DFT results

formula & space group & case & functional & atomic volume [A^3/atom] & experiment \\
\hline
ordered Ga$_{0.75}$Al$_{0.25}$N & P$\bar{4}$3m & - & PET-OMAD-S (machine-learned potential) & 11.2 & - \\
Cs$_{2}$AgAlI$_{6}$ & P4/mmm & - & PET-OMAD-S (machine-learned potential) & 38.0 & - \\
ordered In$_{0.25}$Ga$_{0.75}$Se & P3m1 & -1.5% strain applied along the [11$\bar{2}$0] axis & PBE+D3(BJ) & 25.4 & - \\
Hf$_{2}$TiSe$_{6}$ & P$\bar{3}$m1 & - & r2SCAN+D3(BJ) & 24.0 & - \\
NbTiAl$_{10}$ & P312 & - & DFT (PBE) & 16.3 & - \\
ordered Sr$_{0.5}$Ca$_{0.5}$CoO$_{2}$ & I4/mmm & +1.5% biaxial strain parallel to (110) & DFT (PBE) & 12.8 & - \\
Ta$_{2}$ZnGe & Pmmm & - & DFT (PBE) & 16.5 & - \\
GaAlO$_{3}$ & R32 & -1% biaxial strain parallel to (0001) & DFT (PBEsol) & 9.0 & - \\
TlCuZrN$_{2}$ & P$\bar{4}$m2 & - & r2SCAN meta-GGA & 18.1 & - \\
4Hb-TaS$_{2}$ & P6$_{3}$/mmc & - & PBE+D3(BJ) & 18.4 & TaS2 (Fmm2): volume 35.06 Å³/atom (diffraction) \\
HfSnS$_{3}$Se & Cm & -2% biaxial strain parallel to (001) & PBE+D3(BJ) & 22.4 & - \\
Sr2ZrRuO6 & C2/m & -1.6% uniaxial strain along [001] & SevenNet-0 (machine-learned potential) & 13.4 & - \\
ordered W$_{0.5}$Mo$_{0.5}$O$_{3}$ & P4mm & - & DFT-LDA & 13.6 & - \\
Ca2ZrSnO6 & P4/mmm & - & rigid-ion Morse (force field) & 13.5 & - \\
GeGa2Sb2Te7 & P3m1 & - & rev-vdW-DF2 & 29.3 & - \\
ordered Ta$_{0.2}$Nb$_{0.8}$N & Amm2 & +0.8% biaxial strain parallel to (001) & PET-MAD-S 1.6 (machine-learned potential) & 11.0 & - \\